First-principles data

Within SevenNet-0 (machine-learned potential), Ni2In3 [P-3m1] is found to have a ΔHf of -0.16 eV atom⁻¹. Experiment gives it a formation enthalpy of -103.6 kJ/mol (298.15 K, experimental value quoted from Schmid).
pyrochlore Bi2Sn2O7 [Fd-3m] was studied in LAK (remark: doubtful: it includes the strain energy of another functional's geometry), where its ΔHf equals -1.76 eV atom⁻¹.
Within PBE+D3(BJ), a freestanding sheet of monoclinic YCI [C2/m] (1 layer) is found to have a ΔHf of -1.05 eV atom⁻¹.
Within PBEsol, hexagonal YSi₂ [P6/mmm] is found to have a ΔHf of -0.62 eV atom⁻¹.